| crystal | space group | case | theory | remark | result | measured |
|---|---|---|---|---|---|---|
| crednerite CuMnO2 | - | - | r2SCAN+rVV10 | - | calculated least direct gap 1.06 eV | - |
| rhombohedral BiFeO3 | - | - | HSE06+D3 | - | spin moment of Fe 3.92 μB | ordered moment = 3.7 μB (perovskite, for Fe, neutron diffraction) |
| CdSiP2 chalcopyrite | - | using the r²SCAN-relaxed structure | an optimally tuned hybrid with spin-orbit coupling | - | calculated least direct gap 2.08 eV | smallest direct gap = 2.65 eV (298 K) |
| Nb2CAs MAX phase | P63/mmc | - | optB86b-vdW | - | elastic constant C33 351 GPa; elastic constant C44 173 GPa; elastic constant C66 113 GPa | - |
| B2 ScAu | - | - | HSE06, corrected for spin-orbit coupling | - | formation energy -0.86 eV per atom | formation enthalpy = -152 kJ/mol, or -0.789 eV/atom |
| Pd2Ga | No. 62 | - | rVV10 | - | volume 15.4 Å³ per atom | volume = 14.54 Å³/atom (diffraction) |
| beta-pyrochlore KOs2O6 | - | - | PBE0 | - | spin moment of Os 1.00 μB | - |
| SiI4 | No. 205 | - | DFT (PBE) | - | lattice constant a 13.137 Å | a = 11.99 Å (cubic, X-ray diffraction) |
| Mn2O3 | No. 61 | - | DFT (PBE) | - | lattice constant a 9.457 Å; lattice constant b 9.505 Å; lattice constant c 9.436 Å | a = 9.405, b = 9.423, c = 9.416 Å (diffraction, on the paper's own axes) |
| antifluorite Li2Se | No. 225 | - | BLYP | - | formation energy -1.40 eV per atom | formation enthalpy = -417 kJ/mol, or -1.44 eV/atom (CaF2 structure (C1), 298 K) |
| Cu12Sb4S13 tetrahedrite | - | - | HSE06 hybrid DFT | - | calculated band gap 0.00 eV | - |
| monazite EuPO4 | - | - | BLYP | - | calculated band gap 0.00 eV | - |
| bromargyrite (AgBr) | - | - | DFT (PBEsol) | - | volume 22.8 Å³ per atom | volume = 24.04 Å³/atom (diffraction) |
| CdI2-type GeI2 | P-3m1 | - | r2SCAN+rVV10 | - | lattice constant a 4.223 Å; lattice constant c 6.895 Å | a = 4.245 Å (CdI2 type) |
| rock-salt EuO | - | - | DFT (PBEsol) | - | spin moment of Eu 6.51 μB | ordered moment = 6.9 μB (rock salt, for Eu) |
| wulfenite (PbMoO4) | - | using the r²SCAN-relaxed structure | G0W0 from r2SCAN | - | calculated band gap 4.40 eV | - |
| wurtzite-stannite Cu2CdSiS4 | - | - | vdW-DF2 | - | volume 21.3 Å³ per atom | volume = 19.24 Å³/atom (diffraction) |
| NdGaO3 | Pnma | - | vdW-DF-cx | - | lattice constant a 5.539 Å; lattice constant b 7.723 Å; lattice constant c 5.425 Å | a = 5.495, b = 7.687, c = 5.418 Å (diffraction, on the paper's own axes) |
| chalcopyrite ZnSiP2 | - | - | LAK | - | lattice constant a 5.436 Å; lattice constant c 10.530 Å | a = 5.4, c = 10.441 Å (chalcopyrite, 298 K) |
| CTGS (Ca3Ga3TaSi2O14) | - | - | r2SCAN+rVV10 | - | static dielectric constant 24.1 | static permittivity = 16.29 (in the basal plane, 295 K, free) |
| rock-salt NaF | No. 225 | - | revTPSS | - | lattice constant a 4.667 Å | a = 4.62 Å (298 K, x-ray diffraction) |
| Tl3CuNb2Se12 | No. 14 | - | B3LYP | it relaxed far from the starting structure | volume 33.4 Å³ per atom | volume = 26.09 Å³/atom (175 K, diffraction) |
| wurtzite CdSe | - | - | r2SCAN0 | - | formation energy -0.86 eV per atom | formation enthalpy = -144.8 kJ/mol (hexagonal, 298 K) |
| Na7Co2O6 | No. 15 | - | BEEF-vdW | - | lattice constant a 14.872 Å; lattice constant b 5.818 Å; lattice constant c 10.658 Å; cell angle β 105.19 degrees | - |